Computed values

ThRh4B4 (P42/nmc); r2SCAN; computed band gap with spin-orbit coupling 0.00 eV [measured: band gap = 0 eV (a metal, no gap)]
Ta4Nb2W3 (P-3m1, trigonal); r2SCAN; computed band gap with spin-orbit coupling 0.00 eV
MgNb3Ir4 (P4/mmm, tetragonal); r2SCAN; computed band gap with spin-orbit coupling 0.00 eV
RuRhPt4 (P4/mmm, tetragonal); r2SCAN; computed band gap with spin-orbit coupling 0.00 eV